Simulation summary

K3CuMnO4 (Cmcm) by PBE+U -> maximum local spin moment 3.780 μB
C (Fd3̄m, no. 227), (001) in-plane biaxial strain of +2% by GFN1-xTB (tight binding) (remark: without LO-TO splitting) -> maximum zone-center phonon frequency (no LO-TO splitting) 1287 cm^-1; vs experiment: unstrained C (diamond, Fd-3m): highest zone-centre phonon 1332 cm⁻¹ (single crystal, T2g, Raman)
MnPO₃, freestanding sheet by HSE06 (remark: not the ground state) -> calculated band gap E_g 4.42 eV
α′-Ag3In (Pm-3m) by PBEsol -> volume 17.7 Å^3/atom; vs experiment: volume 17.79 Å³/atom (diffraction)
WMoS2Te2 (P-6m2), +0.5% biaxial strain in the (10-10) plane by rev-vdW-DF2 -> strain energy 0.101 meV/atom, mean in-plane normal stress in the tension-positive convention 0.429 GPa
ZrSi₅N₈ (R3̄m, no. 166) by PBE -> calculated band gap E_g 1.59 eV
Cd₆S₅Te (P3m1, no. 156) by MACE-MPA-0 (machine-learned potential) -> formation energy from the elements -0.60 eV/atom
Ba2BiTaO6 (I4/m), +2.4% uniaxial strain along [001], other dimensions held by LDA (remark: without LO-TO splitting) -> maximum zone-center phonon frequency (no LO-TO splitting) 758 cm^-1
YAl5N6 (P-3m1) by HSE06 -> calculated lowest direct bandgap 2.273 eV
HfNi₂Si₂ (I4/mmm, no. 139), (001) in-plane biaxial strain of +0.8% by PBEsol -> calculated band gap E_g 0.00 eV
zeta-Mn2N (Pbcn) by r2SCAN -> magnetic moment per atom 1.65 Bohr magnetons per atom
Co₂InGaO₅ (P6₃/mmc, no. 194) by PBE+U -> formation energy from the elements -1.77 eV/atom
Ga2AlAs3 (R3) by PET-OMat-S (machine-learned potential) -> incompressibility 62 GPa
ordered W₀.₂₅Mo₀.₇₅Te₂ (Pm, no. 6), at 8 GPa by r2SCAN -> N(E) within ~0.4 eV of E_F 0.304 states/eV per atom
ordered SnSe₀.₅Te₀.₅ (P4/mmm, no. 123), (100) in-plane biaxial strain of +1.5% by r2SCAN -> lattice parameter c 6.310 Å, D_calc 6.049 g/cm3, average nearest-neighbour interatomic distance 3.108 Å, d_min(Sn–first shell) 3.108 Å, longest Sn bond length in the first coordination shell 3.155 Å, ε_zz (z normal to the (100) plane) -1.042 %
AlCl₃ (R3̄c, no. 167) by LDA -> volume 19.2 Å^3/atom; vs experiment: AlCl3 (C2/m): volume 22.09 Å³/atom (diffraction)
NiCrO₄ (Pnma, no. 62) by PBEsol -> formation energy from the elements -1.41 eV/atom
Cs₂SnCoO₃ (Pnma, no. 62) by r2SCAN -> magnetic moment per atom 0.43 Bohr magnetons per atom
Ba₂TiSnO₆ (P4mm, no. 99), (001) in-plane biaxial strain of -0.5% by PET-MAD-S 1.6 (machine-learned potential) -> volume 13.5 Å^3/atom
ordered Sn₀.₅Ge₁.₅SiSb₄ (Pm, no. 6) by MACE-MPA-0 (machine-learned potential) (remark: without LO-TO splitting) -> maximum zone-center phonon frequency (no LO-TO splitting) 308 cm^-1
Sr2TiTaO6 (P4/mmm), +1.5% biaxial strain in the (001) plane by PBEsol -> cell parameter a 4.027 Å, lattice parameter c 7.879 Å, D_calc 6.500 g/cm3, average nearest-neighbour interatomic distance 2.135 Å, d_min(O–first shell) 1.966 Å, longest O bond length in the first coordination shell 2.013 Å
Ga₂Al₄PAs₅ (P3m1, no. 156) by PBEsol -> polycrystalline transverse sound velocity 3.174 km/s, Debye temperature derived from elastic moduli 372.9 K
YScN2 (P4/mmm), +1.8% shear strain between [001] and [110] by PBE (remark: doubtful: the gap is so narrow that the bands may be crossed or inverted) -> calculated band gap E_g 0.03 eV
ordered MgBr₀.₅Cl₁.₅ (C2/m, no. 12) by HSE06@PBE -> calculated band gap E_g 6.47 eV